DFT results

DFT-r2SCAN run on Mo4Sb2O17 in P-1 finished: energy of formation = -1.85 eV/atom
DFT-r2SCAN run on FeB3 in P6_3/mmc finished: largest atomic moment = 2.07 μB, magnetisation = 0.79 T, size of the spin polarisation at Fermi level = 36 %, lead of parallel spins over the best other order = 14 meV per magnetic atom
DFT-HSE06 run on NaLi2Gd2AlSi2O8F4 in Ibca finished: theoretical band gap = 6.23 eV
DFT-HSE06 run on Ga2SiO5 in Pnnm finished: theoretical least direct gap = 5.41 eV, theoretical band gap with spin-orbit coupling = 5.41 eV, density = 4.40 g/cm³, energy above competing phases = 17 meV/atom
DFT-r2SCAN run on La3Bi2Ga3O12 in P1 finished: volume = 13.7 Å³/atom
DFT-r2SCAN run on La2O2Te in I4/mmm finished: electronic permittivity by r2SCAN = 6.18
DFT-HSE06 run on TiTa2ON4 in Cmcm finished: theoretical least direct gap = 2.70 eV, theoretical band gap with spin-orbit coupling = 2.64 eV, density = 8.08 g/cm³, energy above competing phases = 66 meV/atom
DFT-r2SCAN run on FeCo4 in I4/m finished: volume = 11.1 Å³/atom
DFT-r2SCAN run on CsAg2Te2 in P4/mmm, nonmagnetic calculation finished: density = 6.17 g/cm³, states at Fermi level = 0.303 per eV per atom
DFT-r2SCAN run on Ba2CdAs2 in Pmmn finished: density = 5.42 g/cm³, cohesive energy = 3.30 eV/atom
r2SCAN+rVV10, with faces that a learned potential relaxed and DFT didn't run on InSe in I4/mcm finished: formation energy of a 5 nm particle, from slabs that a learned potential relaxed and DFT didn't = -0.471 eV per atom
r2SCAN+U run on Na2Ti3Cl8 in R-3m (remark: the magnetic order is undecided) finished: net moment = 0.15 μB/atom
optB86b-vdW run on HfTe5 in Cmcm finished: energy of formation = -0.42 eV/atom
DFT-HSE06 run on Li4MgO3 in Ibca finished: net moment = 0.00 μB/atom
DFT-r2SCAN run on NaCaBiWO6 in R3, (01-15) surface finished: surface energy = 0.77 J/m2
DFT-r2SCAN run on Zr6Pd2Hg in I4/mmm finished: density = 8.52 g/cm³, energy above competing phases = 13 meV/atom, cohesive energy = 5.15 eV/atom, states at Fermi level = 0.65 per eV per atom
DFT-r2SCAN run on TaNbN3 in Pmmn finished: density = 10.24 g/cm³, energy above competing phases = 66 meV/atom, cohesive energy = 6.93 eV/atom, states at Fermi level = 0.21 per eV per atom
DFT-r2SCAN run on ThHf2N4 in Pnma finished: energy of formation = -1.89 eV/atom
DFT-r2SCAN run on NaCl-type MnN finished: Young's modulus = 318 GPa
DFT-r2SCAN run on Rh4Zr3Te4 in I-42m finished: bulk modulus = 116 GPa
DFT-r2SCAN run on Ag3Bi4O12 in Im-3, neutral O vacancy finished: change of the net moment by a vacancy = 0.00 μB
r2SCAN+rVV10 run on LaNi3 in Pmma finished: volume = 15.7 Å³/atom; vs experiment: LaNi3 (R-3m): volume = 15.56 Å³/atom (diffraction)
r2SCAN+rVV10 run on (100)-oriented Se3S surface in C2 finished: ionization energy = 5.48 eV
DFT-r2SCAN run on Mg10Hg2B18O39 in P3m1 finished: bulk modulus = 179 GPa
DFT-HSE06 run on Rb2Zn3O4 in C2/c finished: theoretical least direct gap = 3.14 eV, theoretical band gap with spin-orbit coupling = 3.14 eV
HSEsol run on Ca6BeZn14Sb14 in P3, no spin finished: volume = 24.8 Å³/atom
r2SCAN+rVV10 run on Ca4Mg2RuO4 in I4/mmm finished: energy of formation = -2.33 eV/atom
r2SCAN+rVV10 run on Na3Ba2Th3F18 in Im-3m, (310) surface (remark: may be polar) finished: surface energy = 0.81 J/m2
DFT-r2SCAN run on V3WNi2N in Fd-3m finished: shear modulus = 120 GPa, Young's modulus = 313 GPa
r2SCAN+rVV10 run on KZr8Ge8Sb4Te4 in Cmmm finished: volume = 23.7 Å³/atom
DFT-HSE06 run on Li6CaTe4 in P42/nmc finished: theoretical band gap = 3.38 eV
DFT-r2SCAN run on Sc2Pd6B in R-3m finished: energy of formation = -0.81 eV/atom